First-principles data

## NiLiMg2 (space group P4/mmm)
DFT-LDA results
remark: without LO-TO splitting
highest optical phonon frequency at Γ: 432 cm⁻¹

## diplatinum silicide (space group I4/mmm)
rev-vdW-DF2 results
remark: without LO-TO splitting
highest optical phonon frequency at Γ: 336 cm⁻¹

## Ru3CuNi2Pt2 (space group Fmmm), +2% biaxial strain in the (001) plane
DFT (PBEsol) results
remark: without LO-TO splitting
highest optical phonon frequency at Γ: 257 cm⁻¹

## GaBa2 (space group I4/mcm)
DFT (PBEsol) results
remark: without LO-TO splitting
highest optical phonon frequency at Γ: 107 cm⁻¹

## PtTaZr (space group P4/nmm)
PET-OMat-S (machine-learned potential) results
remark: without LO-TO splitting
highest optical phonon frequency at Γ: 204 cm⁻¹

## GeSb2S4 (space group R-3m), -3% biaxial strain in the (0001) plane, other dimensions held
rVV10 results
remark: without LO-TO splitting
highest optical phonon frequency at Γ: 294 cm⁻¹

## wurtzite CdSe (space group P63mc), at 2 GPa
DFT (PBEsol) results
remark: without LO-TO splitting
highest optical phonon frequency at Γ: 196 cm⁻¹

## IrRhCuSi (space group F-43m)
HSE06 hybrid DFT results
remark: without LO-TO splitting
highest optical phonon frequency at Γ: 269 cm⁻¹

## CoRu4Mo (space group R3), +0.8% biaxial strain in the (0001) plane
r2SCAN meta-GGA results
remark: without LO-TO splitting
highest optical phonon frequency at Γ: 244 cm⁻¹

## In4AlAs2Sb3 (space group Imm2)
r2SCAN meta-GGA results
remark: without LO-TO splitting
highest optical phonon frequency at Γ: 319 cm⁻¹

## InY2SbO7 (space group Ama2)
DFT (PBEsol) results
remark: without LO-TO splitting
highest optical phonon frequency at Γ: 780 cm⁻¹

## Pb2TeBr2 (space group R-3m)
optB88-vdW results
remark: without LO-TO splitting
highest optical phonon frequency at Γ: 127 cm⁻¹

## I8BrCl3 (space group P1), -2.25% biaxial strain in the (100) plane
r2SCAN+D3(BJ) results
remark: without LO-TO splitting
highest optical phonon frequency at Γ: 313 cm⁻¹

## A15 SnMo3
DFT (PBEsol) results
remark: without LO-TO splitting
highest optical phonon frequency at Γ: 244 cm⁻¹

## Cd2ZnSe3 (space group P3m1), -2% uniaxial strain along [0001]
Stillinger-Weber (force field) results
remark: without LO-TO splitting
highest optical phonon frequency at Γ: 318 cm⁻¹

## CsGeO6I (space group P312)
PBEsol+D3(BJ) results
remark: without LO-TO splitting
highest optical phonon frequency at Γ: 688 cm⁻¹

## MoTaS3Te (space group P3m1)
rVV10 results
remark: without LO-TO splitting
highest optical phonon frequency at Γ: 379 cm⁻¹

## fluorite-type nickel disilicide, +2% biaxial strain in the (001) plane
r2SCAN meta-GGA results
remark: without LO-TO splitting
highest optical phonon frequency at Γ: 362 cm⁻¹

## ZrCoSi2 (space group R-3m)
PET-OMat-S (machine-learned potential) results
remark: without LO-TO splitting
highest optical phonon frequency at Γ: 390 cm⁻¹

## Zn3PbO4 (space group P-4m2)
BLYP results
remark: without LO-TO splitting
highest optical phonon frequency at Γ: 456 cm⁻¹

## cadmium germanium nitride (space group R-3m)
r2SCAN meta-GGA results
remark: without LO-TO splitting
highest optical phonon frequency at Γ: 920 cm⁻¹

## V4NbB4 (space group I4/m)
DFT (PBEsol) results
remark: without LO-TO splitting
highest optical phonon frequency at Γ: 689 cm⁻¹

## ZnAg2SiSTe3 (space group Cm), on the lattice of Ag2CdSiSTe3
PET-OMAD-S (machine-learned potential) results
remark: without LO-TO splitting
highest optical phonon frequency at Γ: 410 cm⁻¹

## PbGa2Br6 (space group R3), -1.5% biaxial strain in the (0001) plane
rVV10 results
remark: without LO-TO splitting
highest optical phonon frequency at Γ: 292 cm⁻¹

## Sn6S5Se (space group P-3m1), on the lattice of Pb6S5Se
DFT (PBEsol) results
remark: without LO-TO splitting
highest optical phonon frequency at Γ: 205 cm⁻¹

## Ag2InAu (space group P4/mmm)
PET-OMat-S (machine-learned potential) results
remark: without LO-TO splitting
highest optical phonon frequency at Γ: 134 cm⁻¹

## Al3IrRu4Ti2 (space group P4mm)
DFT (PBEsol) results
remark: without LO-TO splitting
highest optical phonon frequency at Γ: 386 cm⁻¹

## CoMn2Ge (space group F-43m), +4.5% shear strain between [110] and [001]
r2SCAN meta-GGA results
remark: doubtful: the run may have ended in a false, metastable or unconverged electronic or spin state; without LO-TO splitting
highest optical phonon frequency at Γ: 285 cm⁻¹

## SbS (space group P-3m1), +1.5% shear strain between [11-20] and [0001]
r2SCAN+D3(BJ) results
remark: without LO-TO splitting
highest optical phonon frequency at Γ: 279 cm⁻¹

## RbO2F2 (space group C2/m)
AM05 results
remark: doubtful: it relaxed to a cell whose proportions differ from the given one's by over 8%; without LO-TO splitting
highest optical phonon frequency at Γ: 1565 cm⁻¹

## monoclinic tungsten diphosphide, -3% biaxial strain in the (100) plane
PET-OMat-S (machine-learned potential) results
remark: without LO-TO splitting
highest optical phonon frequency at Γ: 463 cm⁻¹
experiment: unstrained WP2 (C2/m): highest zone-centre phonon = 508 cm⁻¹ (single crystal, Raman scattering)

## Li3CdRh2 (space group Cmmm)
DFT (PBEsol) results
remark: without LO-TO splitting
highest optical phonon frequency at Γ: 444 cm⁻¹